First-principles data

[DFT-LDA] intermetallic WMo2 (space group P-3m1, #164), (10-10) surface plane, film 15.3 angstroms in thickness: electron work function = 4.4 eV
[DFT (PBE)] TiW4 (space group C2/m), (100) surface, 19.4 Å film: electron work function = 4.4 eV
[PW91] intermetallic LiAg (space group P63/mmc, #194), (10-10) surface plane, film 10.2 angstroms in thickness: electron work function = 3.1 eV
[r2SCAN meta-GGA] intermetallic Mg3Sc, (111) surface slab, thickness t ≈ 8 Å: electron work function = 3.7 eV
[DFT (PBE)] Co4HfZrSi4 (space group C2/m), (010) surface, 3.7 Å film: electron work function = 4.7 eV
[DFT (PBE)] In (space group Fm-3m, #225), (001) surface plane, film 11.7 angstroms in thickness: electron work function = 3.7 eV; vs measured: In (tetragonal, In type, I4/mmm): work function = 4.08 eV
[DFT (PBEsol)] intermetallic TiCu2Al (space group P4mm, #99), (110) surface plane, film 6.2 angstroms in thickness: electron work function = 4.2 eV
[PBE+D4] copper zinc sulfide (CuZnS2) (space group P3m1, #156), (11-20) surface plane, film 7.3 angstroms in thickness: electron work function = 5.8 eV
[rev-vdW-DF2] Ga (space group R-3m, #166), (0001) surface plane, film 12.3 angstroms in thickness: electron work function = 4.5 eV; vs measured: Ga (Cmce): work function = 4.2 eV (metallic)
[DFT-LDA] yttrium nickel carbide (YNiC2) (space group Amm2, #38), (010) surface plane, film 9.0 angstroms in thickness: electron work function = 4.5 eV
[r2SCAN meta-GGA] titanium niobium indium carbide (TiNbInC) (space group P-6m2, #187), (11-20) surface plane, film 6.3 angstroms in thickness: electron work function = 3.6 eV
[rev-vdW-DF2] graphite (C) (space group P63/mmc, #194), two-dimensional structure, 3 ML (remark: doubtful): electron work function = 4.5 eV; vs measured: C (graphene monolayer, P63/mmc): work function = 4.4 eV (monolayer, UPS)
[DFT (PBEsol)] C1 Hf1 N2 Ti2 (space group I4/mmm, #139), (110) surface plane, film 6.6 angstroms in thickness: electron work function = 3.1 eV
[DFT (PBEsol)] manganese cobalt sulfide (MnCoS2) (space group P-3m1, #164), (10-10) surface plane, film 5.7 angstroms in thickness: electron work function = 5.2 eV
[DFT (PBE)] hafnium molybdenum nitride (HfMoN2) (space group P-6m2, #187), (11-20) surface plane, film 5.9 angstroms in thickness: electron work function = 3.9 eV
[DFT (PBEsol)] intermetallic Fe2RhCo (space group Fm-3m, #225), (110) surface plane, film 6.1 angstroms in thickness: electron work function = 4.9 eV